First-principles data

We ran AM05 on TlLaF₄ (space group P4/mmm, no. 123) and found that its volume is 18 Å³/atom.

When Mg₂HgSeTe₂ (space group Cm, no. 8) is calculated with HSE06 hybrid DFT, the calculated smallest direct gap is 1.889 eV.

We ran HSE06 hybrid DFT on wurtzite CdS (space group P63mc) (+2% uniaxial strain along [0001], other dimensions held) and found that its calculated band gap is 2.1 eV. When unstrained CdS (P63mc) is measured, the band gap is 2.42 eV.

When Hf₂TiS₅Se (space group Cm, no. 8) is calculated with optB88-vdW, the calculated smallest direct gap is 0.499 eV.